With MACE-MPA-0 (machine-learned potential), we obtain for Fe6PtPdNi2 [P4mm, tetragonal] ((001) biaxial strain, ε = -1.5%) an average volume per atom of 12.6 Å^3/atom.
Calculations on Al4GaP5 [I-4] (on the lattice of Al4GaAs5) with mBJ yield a calculated E_g of 2.62 eV.
With PBEsol, we obtain for Ga2Al3BN6 [R3, rhombohedral] an average volume per atom of 9.9 Å^3/atom.
With MACE-MPA-0 (machine-learned potential), we obtain for Zr3VTa6Si8 [P1, triclinic] a minimum optical phonon frequency ω_min at the Γ point (imaginary modes negative) of 81.56 cm⁻¹.
With LDA, we obtain for C3S8 [P-1, triclinic] (pressure: 6 GPa) an average volume per atom of 15.4 Å^3/atom. Measurements on C3S8 (P-1) at ambient pressure find a volume of 20.98 Å³/atom (diffraction).
With HSE06, we obtain for Mn2FeCoC4 [I-4, tetragonal] (uniaxial strain ∥ [001]: -3.6%) an average DOS within approximately ±0.2 eV of the Fermi level of 0.243 states/eV per atom, a spin polarization near E_F of 16.11 % and a largest single-site spin moment (m_max) of 2.831 Bohr magnetons.
With HSE06, we obtain for YRu [P63/mmc, hexagonal] a formation energy from the elements of -0.37 eV atom⁻¹.
With PBEsol, we obtain for WRu8 [I4/mmm, tetragonal] (remark: without LO-TO splitting) a maximum zone-center phonon frequency (no LO-TO splitting) of 232 cm⁻¹.
With MACE-MPA-0 (machine-learned potential), we obtain for BaBiCuS3 [Cmcm, orthorhombic] an average volume per atom of 25.1 Å^3/atom.
Calculations on FePt [R-3m, rhombohedral] with r2SCAN yield a D_calc of 14.89 g/cm^3, a mean nearest-neighbor separation of 2.681 Å, a unit cell dimension a of 2.730 Å, a c-axis length of 13.01 Å and a shortest Pt nearest-neighbor distance of 2.681 Å. Experiment gives FePt (P4/mmm) a density of 15.5 g/cm³ (equiatomic permanent-magnet alloy).
With HSE06, we obtain for CuInTe2 [Pmn21, orthorhombic] a calculated E_g of 0.40 eV. Experiment gives CuInTe2 (chalcopyrite, I-42d) a band gap of 1.01 eV.
Calculations on WTeO6 [Cmmm] with r2SCAN (remark: doubtful) yield a hole conductivity effective mass (directional harmonic mean) of 1.659 mₑ.
Calculations on CsNa2P [Fm-3m, cubic] with OFR2 yield an electron effective mass of 0.34 mₑ.
With HSE06, we obtain for SrCaAg2AsP [P-3m1, trigonal] an average volume per atom of 23.0 Å^3/atom.
Calculations on AgPd4NiSn2 [Amm2, orthorhombic] with MACE-MPA-0 (machine-learned potential) yield an incompressibility of 123 GPa.
With PBEsol, we obtain for Cd4HfSiO8 [P2/m, monoclinic] an electron effective mass of 0.21 mₑ.
Calculations on HfTaMoS6 [R3, rhombohedral] with r2SCAN+rVV10 yield a calculated E_g of 0.00 eV.
With HSE06, we obtain for InAl4N2P3 [R3m, rhombohedral] ((0001) biaxial strain, ε = +1%) a unit cell dimension a of 3.678 Å, a c-axis length of 44.59 Å, a D_calc of 3.278 g/cm^3, a mean nearest-neighbor separation of 2.114 Å, a minimum first-shell distance around P of 2.301 Å and a longest P–neighbour distance in the first coordination sphere of 2.533 Å.
With PBEsol, we obtain for Ni4Sn3In [Cm, monoclinic] an average of the 6 shortest interatomic distances from the In site of 2.622 Å.
With BLYP, we obtain for CaIr2Sn7 [I4/mmm, tetragonal] an average volume per atom of 25.9 Å^3/atom.
Calculations on Ta6W5Nb [Immm, orthorhombic] ((001) biaxial strain, ε = -0.5%) with r2SCAN+SOC yield an average DOS within approximately ±0.4 eV of the Fermi level of 0.856 states/eV per atom.
Calculations on PbAgTeF [P4/nmm, tetragonal] with SevenNet-l3i5 (machine-learned potential) (remark: without LO-TO splitting) yield a maximum zone-center phonon frequency (no LO-TO splitting) of 195 cm⁻¹.
With LDA, we obtain for Co6SiSb [P4/mmm, tetragonal] an average DOS within approximately ±0.2 eV of the Fermi level of 1.456 states/eV per atom, a spin polarization near E_F of -30.22 %, a largest single-site spin moment (m_max) of 0.510 Bohr magnetons, a magnetocrystalline anisotropy energy E_MCA (positive favors an easy axis) of 0.016 meV atom⁻¹, a magnetocrystalline anisotropy energy per unit volume (positive values favor an easy axis) of 0.224 MJ/m³ and an orbital part of the moment on the most strongly magnetic element of 0.016 Bohr magnetons.
With LDA, we obtain for TiAu4 [I4/m, tetragonal] ((001) biaxial strain, ε = -1%) (remark: doubtful: the average over energy may be far from the value at the Fermi level itself, and can even change the other way) an average DOS within approximately ±0.2 eV of the Fermi level of 0.730 states/eV per atom.
Calculations on Sb2In2Se3Te3 [R3m, rhombohedral] (constrained to the Sb2As2Se3Te3 lattice) with rev-vdW-DF2 yield a mean nearest-neighbor separation of 2.879 Å and an average of the 6 shortest interatomic distances from the In site of 2.847 Å.
Calculations on Mn2AlGaN [P4/mmm, tetragonal] with MACE-MPA-0 (machine-learned potential) yield an elastic stiffness constant C44 of 77.86 GPa, a polycrystalline Poisson's ratio ν (Hill average) of 0.243, an isotropic aggregate V_P of 6.260 km s⁻¹, a speed of sound (shear waves, polycrystal) of 3.648 km s⁻¹ and a Debye temperature from elastic constants of 539.2 K.
Calculations on As3SeS2Cl3 [P1, triclinic] (P1 atomic arrangement with 53% mixed pairs) with rVV10 yield an average volume per atom of 24.9 Å^3/atom.
Calculations on Cr4CP3 [C2, monoclinic] (pressure: 8 GPa) with r2SCAN yield an average volume per atom of 10.4 Å^3/atom.
With HISS, we obtain for Mn2AlB2 MAB phase [Cmmm, orthorhombic] (uniaxial strain ∥ [001]: -1%) (remark: doubtful: the run may have ended in a false, metastable or unconverged electronic or spin state) an average DOS within approximately ±0.2 eV of the Fermi level of 0.167 states/eV per atom, a spin polarization near E_F of -14.71 %, a largest single-site spin moment (m_max) of 0.943 Bohr magnetons, a ΔE vs. the undeformed cell of 1.227 meV atom⁻¹ and a uniaxial stress σ (positive in tension) of -5.558 GPa. As measured, unstrained Mn2AlB2 (Cmmm) has an ordered moment of 0.71 μB (for Mn, at 1.6 K, by neutron diffraction).
Calculations on Ag3NbSeTe3 [R3m, rhombohedral] (Cm atomic arrangement with 50% mixed pairs) with PBEsol yield an energy relative to the R3m ordering of 0.002 meV atom⁻¹.
With PET-OMat-S (machine-learned potential), we obtain for Y2NiPdGa [Imm2] an incompressibility of 90 GPa.
With BLYP, we obtain for SnTe2 [Pa-3, cubic] ((111) biaxial strain, ε = +1.5%) (remark: doubtful) an average DOS within approximately ±0.4 eV of the Fermi level of 0.509 states/eV per atom.